Simulation summary

formula & space group & system & lab value & method & result \\
\hline
Cu₅Ti & F-43m, #216 & - & - & LDA & DOS within ~0.2 eV of EF 0.708 states/eV per atom \\
Al₄CuRu & C2/m, #12 & - & - & LDA & DOS within ~0.2 eV of EF 0.215 states/eV per atom \\
RhNiHf₂ & P4/mmm, #123 & - & - & r2SCAN & DOS within ~0.2 eV of EF 0.885 states/eV per atom; elastic stiffness coefficient c11 182.3 GPa; elastic stiffness coefficient c12 182.1 GPa; elastic stiffness coefficient c13 160.3 GPa; elastic stiffness coefficient c33 222.5 GPa; elastic stiffness coefficient c44 50.25 GPa \\
CuAg2Se & C2/m & - & - & PBEsol & DOS within ~0.2 eV of EF 0.224 states/eV per atom \\
Al₂Sc₆O & Fm-3m, #225 & - & - & LDA & DOS within ~0.2 eV of EF 0.886 states/eV per atom \\
Au₂InSb & P4/mmm, #123 & +1% [100] uniaxial strain & - & r2SCAN & DOS within ~0.2 eV of EF 0.373 states/eV per atom; mean Fermi speed 11.10 10⁵ m/s \\
Rh4Co5Ni & P-6m2 & +3% uniaxial strain along [11-20] & - & PBEsol & DOS within ~0.2 eV of EF 1.311 states/eV per atom; spin polarisation near the Fermi level -10.84 %; maximum local spin moment 1.744 μB; E_strained − E_unstrained 9.960 meV atom⁻¹; uniaxial stress σ (positive in tension) 8.574 GPa \\
Lu₅Se₄S & I4/mmm, #139 & -2% equibiaxial strain in (001) & - & PBEsol & DOS within ~0.2 eV of EF 0.336 states/eV per atom; average of the two in-plane principal stresses (tension taken as positive) -4.355 GPa \\
GaAg₂Ca₃ & P4/mmm, #123 & +1% equibiaxial strain in (100) & - & PBEsol & DOS within ~0.2 eV of EF 0.611 states/eV per atom; E_strained − E_unstrained 1.279 meV atom⁻¹; average of the two in-plane principal stresses (tension taken as positive) 0.843 GPa \\
Ga₂HgAu & Cmcm, #63 & - & - & HSE06 & DOS within ~0.2 eV of EF 0.304 states/eV per atom \\
Ti₃SSe₅ & Cm, #8 & - & - & r2SCAN+D3(BJ) & DOS within ~0.2 eV of EF 0.200 states/eV per atom \\
CoBa₄ & Pm-3m, #221 & - & - & r2SCAN+rVV10 & DOS within ~0.2 eV of EF 1.358 states/eV per atom \\
Y3SiC & Pm-3m & - & - & HSE06 & DOS within ~0.2 eV of EF 0.350 states/eV per atom \\
W₂S₃ & P2₁/m, #11 & +0.5% equibiaxial strain in (001) & - & MVS & DOS within ~0.2 eV of EF 0.253 states/eV per atom \\
manganese aluminum boride MAB phase & - & +1% [001] uniaxial strain & unstrained Mn2AlB2 (Cmmm): ordered moment = 0.71 μB (for Mn, 1.6 K, neutron powder diffraction) & r2SCAN & DOS within ~0.2 eV of EF 0.339 states/eV per atom; spin polarisation near the Fermi level 73.29 %; maximum local spin moment 0.542 μB; E_strained − E_unstrained 1.361 meV atom⁻¹; uniaxial stress σ (positive in tension) 4.527 GPa \\
NbCaO₃ & Pm-3m, #221 & at the lattice parameters of CaVO₃ & - & PBEsol & DOS within ~0.2 eV of EF 0.188 states/eV per atom \\